DFT results

DFT-r2SCAN run on Co2NiSi6 (I4/mmm), (100) surface, 7.6 Å thick layer (remark: doubtful: it includes the strain energy of another functional's geometry) finished: γ_surf = 1.86 J/m²
r2SCAN+D3(BJ) run on Cs4NaLiGa2Cl12 (R3m) (remark: doubtful: it includes the strain energy of another functional's geometry) finished: energy of mixing ΔE_mix (reference states: Cs2LiGaCl6 and Cs2NaGaCl6, both in space group R-3m) = 0.444 meV per atom
PBE+D3(BJ) run on W2Mo2SSe7 (Cm), P incorporated on the Se sublattice (P_Se) (site 7 of 7), 1 out of 14 finished: substitutional energy = 1.18 eV
DFT (LDA) run on In3GaTe2Se2 (P3m1), Bi incorporated on the Te sublattice (Bi_Te) (site 1 of 2), 1 out of 8 (remark: doubtful: the moment doesn't fit the electron count, so bands are partly filled on this k-mesh) finished: total magnetic moment per cell = 0.555 Bohr magnetons, largest on-site spin moment = 0.104 Bohr magnetons
PW91 run on Cd2ZnTe3 (P3m1), (11-20) surface, 9.2 Å thick layer finished: conduction band minimum below the vacuum level = 3.92 eV
DFT-HSE06 run on TaPtS4, 2D sheet (remark: doubtful: this k-mesh is coarse for a metal) finished: vacuum work function = 5.31 eV
MACE-MPA-0 (machine-learned potential) run on MgSiO3 (C2/m) (remark: without LO-TO splitting) finished: highest-frequency Γ mode without LO–TO splitting = 995 cm^-1; vs measured: MgSiO3 (R-3): highest zone-centre phonon = 802 cm⁻¹ (powder, 293 K, Raman spectroscopy)
HSE06@PBE run on cubic CsSnBr3 finished: calculated VBM–CBM gap = 0.88 eV
MACE-MPA-0 (machine-learned potential) run on InGaN2 (P3m1), neutral Ga vacancy, 36-atom cell, from the pure elements finished: energy of formation = 5.56 eV
DFT-PBEsol run on BN (P-6m2), sheet, 2 layers (remark: doubtful) finished: conduction band minimum below the vacuum level = 1.56 eV; vs measured: BN (cubic, F-43m): electron affinity = -0.3 eV
PET-OMAD-S (machine-learned potential) run on HfZrTi2O8 (P1) finished: energy of mixing ΔE_mix (reference states: HfTiO4 and ZrTiO4, both in space group P21) = 0.374 meV per atom
DFT-PBEsol run on K2TaNbO6 (Fm-3m) finished: calculated VBM–CBM gap = 1.77 eV; vs measured: KTa0.5Nb0.5O3 (alloy): band gap = 3.6 eV
DFT (LDA) run on Co2GeSi (P2_1), (100) surface, 13.4 Å thick layer finished: vacuum work function = 4.57 eV
DFT (LDA) run on In2AlGaS6 (R3) finished: hole effective mass m_h* harmonically averaged over directions = 0.619 m_e, G_Hill = 33.57 GPa, polycrystalline Young's modulus (Hill) = 90.01 GPa, maximum phonon frequency at Γ (simulation cell) = 371.3 cm^-1, energy of mixing ΔE_mix (reference states: InGaS3 and InAlS3, both in space group R32) = -1.132 meV per atom, Poisson's ratio (Voigt–Reuss–Hill average) = 0.341
MACE-MPA-0 (machine-learned potential) run on CdMgO2 (R-3m) finished: E_form = -1.95 eV atom⁻¹
DFT-r2SCAN run on Zn2Cd2Se2STe (Pmm2) finished: conduction-band effective mass = 0.12 m_e
DFT-PBE run on D03 Fe3Si, (110) surface, 4.0 Å thick layer finished: γ_surf = 2.17 J/m²
MACE-MPA-0 (machine-learned potential) run on Cu2ZnSnSe4 (I-42m), S incorporated on the Se sublattice (S_Se), 1 out of 16 finished: substitutional energy = -0.10 eV
DFT-r2SCAN run on ZrTi3N4 (Pm-3m), neutral Zr antisite on the Ti site (Zr_Ti), 32-atom host supercell finished: avg. 1NN radial relaxation around the defect (+ outward, − inward) = 0.051 Å, largest host-atom relaxation distance = 0.051 Å
DFT-PBEsol run on NaAlGe (P4/nmm), (100) surface, 10.4 Å thick layer (remark: doubtful) finished: vacuum work function = 3.60 eV
HSE06@PBE run on 3C-SiC (F-43m), (110) surface, 6.2 Å slab, dangling bonds saturated with H finished: conduction band minimum below the vacuum level = 2.35 eV
DFT-r2SCAN run on Ta4CoNi (I422) finished: DOS within ~0.4 eV of E_F = 0.848 states/eV per atom
TPSS run on In3Al2P5 (Cm) finished: hole effective mass m_h* harmonically averaged over directions = 0.263 m_e
PBE+D3(BJ) run on InS (C2/m), 2D sheet, 5 ML finished: cleavage energy E_cl = 0.59 J/m²
PBE+D3(BJ) run on Hf2ZrS6 (C2/m) finished: hole effective mass m_h* harmonically averaged over directions = 0.655 m_e
DFT-PBEsol run on FeNiB (Fmmm), (110) surface, 7.1 Å thick layer finished: net magnetization = 0.71 μB per atom
WC run on TiSi (Cmmm), neutral Si vacancy, 32-atom cell, Ti-rich (remark: doubtful: it includes the strain energy of another functional's geometry) finished: energy of formation = 1.13 eV
PET-OMat-S (machine-learned potential) run on Ni2GeSi (Pmn21), (100) surface, 10.2 Å film finished: γ_surf = 1.52 J/m²
DFT-PBE run on LiNbO3-type ZnGeO3 (R3c) finished: volume = 9.9 Å3/atom
DFT-PBEsol run on hexagonal Pd2Si, (10-10) surface, 5.6 Å thick layer finished: vacuum work function = 4.70 eV; vs measured: Pd2Si (P-62m): work function = 5.1 eV (approximate mid-value of reported values)
PW91 run on MnWO4 (P2/c), (001) surface, 10.0 Å thick layer finished: ionisation energy = 5.27 eV
DFT-PBE run on LuNi2B2C (I4/mmm), (100) surface, 6.9 Å thick layer finished: DOS within ~0.2 eV of E_F = 0.503 states/eV per atom